Task: estimate the LAK result for half-Heusler ScAuSn in F-43m.
Answer: theoretical E_gap 0.39 eV

Experimentally, bulk SiC (4H, P63mc) has a band gap of 3.26 eV (below 5 K).
Task: estimate the HSE06 hybrid DFT result for the (10-10) surface of 4H-SiC in P63mc (10.7 Å film, hydrogen-capped).
Answer: theoretical E_gap 3.57 eV

In experiments on SnSSe (alloy, P-3m1), the band gap is 1.59 eV (nanostructure, diffuse reflectance).
Task: estimate the PBE+D3(BJ) result for a freestanding sheet of 1T-SnSSe (thickness of 3 layers).
Answer: theoretical E_gap 0.63 eV

Task: estimate the PBE0@PBE result for Ba4TeS3 in Pm-3m.
Answer: theoretical E_gap 3.31 eV

Q: What does HSE06@PBE give for a (100) slab of Al₂GaAs₃ in Imm2 (10.2 Å slab)?
A: The theoretical E_gap is 1.49 eV.

Experiment gives bulk SiO2 (phase not stated) a band gap of 9.0 eV (indirect).
Q: What does HSE06@PBE give for a (001) slab of moganite (SiO₂) in C2/c (13.7 Å slab)?
A: The theoretical E_gap is 4.03 eV.

Task: estimate the HSE06@PBE result for a (001) slab of orthorhombic BaI₂ in Pnma (16.3 Å slab).
Answer: theoretical E_gap 4.57 eV

Task: estimate the WC result for ordered Zn₀.₅Hg₀.₅S in P4̄m2.
Answer: theoretical E_gap 0.45 eV

Q: What does HSE06+D4 give for ordered Cs₀.₅Rb₀.₅Cl₀.₅I₀.₅ in Cmm2?
A: The theoretical E_gap is 4.78 eV.

Task: estimate the GGA-PBE result for a (010) slab of Ge₃SSeTe in Cm (6.0 Å slab).
Answer: theoretical E_gap 0.83 eV

Q: What does HSE06@PBE give for a freestanding sheet of ordered BiSbSe₀.₅Te₂.₅ in Pm (thickness of 2 layers)?
A: The theoretical E_gap is 0.71 eV.

Q: What does GGA-PBE give for the (11-20) surface of SnSi2Ge3 in P3m1 (6.1 Å film, hydrogen-capped)?
A: The theoretical E_gap is 1.47 eV.

Task: estimate the GGA-PBEsol result for ordered Sn₀.₅SiGe₁.₅N₄ in Pm.
Answer: theoretical E_gap 2.19 eV

Task: estimate the HSE06@PBE result for the (010) surface of SnGeO4 in Cmmm (13.1 Å film).
Answer: theoretical E_gap 2.52 eV

Experiment gives bulk TiO2 (phase not stated) a band gap of 3.0 eV (bulk).
Q: What does DFT-LDA give for a (001) slab of baddeleyite-type TiO₂ in P2₁/c (7.5 Å slab)?
A: The theoretical E_gap is 2.70 eV.

In experiments on SnO (P4/nmm), the optical gap is 4.2 eV (nanostructure, 1 layer, electron energy-loss onset).
Q: What does HSE06@PBE give for a freestanding sheet of SnO in Pmn2₁ (thickness of 3 layers)?
A: The theoretical E_gap is 2.63 eV.